Computed values

formula & space group & system & functional & remark & cell volume per atom [A^3/atom] & experimental value \\
\hline
silicon-III & - & - & PET-OMat-S (machine-learned potential) & - & 18.4 & volume = 18.26 Å³/atom (diffraction) \\
rhombohedral InGa3P4 & R3m & - & DFT (PBE) & - & 22.2 & - \\
orthorhombic Fe2Nb2O7 & Ima2 & - & PBE+U & - & 13.9 & - \\
monoclinic Pt3Fe & C2/m & - & PET-OMat-S (machine-learned potential) & not the ground state & 14.5 & Pt3Fe (Pm-3m): volume = 14.42 Å³/atom (diffraction) \\
trigonal InGaAs2 & P3m1 & at 6 GPa & DFT (PBEsol) & - & 23.4 & - \\
rhombohedral BaSnNCl & R3m & - & PET-MAD-S 1.6 (machine-learned potential) & - & 25.4 & - \\
tetragonal Pb2ZrRuO6 & I4/m & - & DFT (PBE) & - & 13.5 & - \\
trigonal Pt3Ni4Ge3Si & P3m1 & -0.8% isotropic strain within the (0001) plane & MACE-MPA-0 (machine-learned potential) & - & 14.5 & - \\
Nb3VO8 & Cmmm & - & DFT-LDA & doubtful & 11.0 & - \\
B2NAs & Pmm2 & - & GFN1-xTB (tight binding) & doubtful: it relaxed to a cell whose proportions differ from the given one's by over 8% & 11.6 & - \\
orthorhombic Ga3AlN4 & Amm2 & - & DFT (PBEsol) & - & 11.1 & - \\
Ru5Co & P-3m1 & +1.5% biaxial strain in the (0001) plane & MACE-MPA-0 (machine-learned potential) & - & 13.7 & - \\
B2 MgAg & - & - & DFT-LDA & - & 17.3 & volume = 18.00 Å³/atom (diffraction) \\
monoclinic In3B4P7 & Cm & at 2 GPa & rVV10 & - & 20.0 & - \\
orthorhombic ZrTaC2 & Pmm2 & +0.5% isotropic strain within the (010) plane & DFT (PBE) & - & 12.7 & - \\
orthorhombic potassium tetrafluoroargentate(II) & Cmmm & - & SevenNet-0 (machine-learned potential) & - & 19.4 & K2AgF4 (Cmce): volume = 17.95 Å³/atom (200 K, diffraction) \\